Simulation summary

Calculations on In6C3Te2S in Cm with revPBE+D3(BJ) yield an enthalpy of formation of 0.42 eV/atom.
Calculations on the (110) face of full-Heusler MnNi2Sb (6.3 Å thick film) with MACE-MPA-0 (machine-learned potential) yield a specific surface energy of 0.89 J/m^2.
As measured, the (110) surface of CdTe (F-43m) has an ionisation energy of 5.8 eV ((110) face). With DFT-PBEsol, we obtain for the (110) face of zinc-blende CdTe (6.8 Å thick film) an IP of 5.21 eV.
With DFT-HSE06, we obtain for ordered In0.5Ga0.5P0.5As0.5 in P3m1 a calculated band gap Eg of 0.46 eV.
Experimentally, CsVBr3 (P63/mmc) has an ordered moment of 1.8 μB (CsNiCl3 type, for V, extrapolated to 0 K, neutron diffraction). With DFT-HSE06, we obtain for CsVBr3 in P63/mmc (remark: not the ground state) a largest on-site spin moment of 2.553 Bohr magnetons.
With PET-MAD-S 1.6 (machine-learned potential), we obtain for carbon substituting for boron in Mo5B2Si in Fmmm (1 out of 8) a ΔE_sub of 1.74 eV.
Calculations on ordered Sn0.5Si0.5O2 in C2221 with MACE-MPA-0+D3(BJ) (machine-learned potential) (remark: without LO-TO splitting) yield a maximum zone-center phonon frequency (no LO-TO splitting) of 979 cm-1.
With DFT-r2SCAN, we obtain for ordered Si0.5Ge0.4Sn0.1 in Imm2 a cell parameter a of 3.985 Å, a cell length b of 3.989 Å and a lattice parameter c of 28.25 Å.
With DFT-PBEsol, we obtain for the (100) surface of D022 TiAl3 in I4/mmm (7.6 Å film) a specific surface energy of 1.98 J/m^2.
Calculations on HfGeSi4N8 in I-4 with mBJ (remark: doubtful) yield a hole conductivity effective mass (directional harmonic mean) of 2.132 m0.
Calculations on the (11-20) face of Mg3P2 in P-3m1 (12.4 Å thick film) with DFT-HSE06 yield an IP of 4.68 eV.
Calculations on the (100) face of LaMnAs in P4/nmm (8.0 Å thick film) with DFT-PBE (remark: doubtful: it includes the strain energy of another functional's geometry) yield a specific surface energy of 0.83 J/m^2.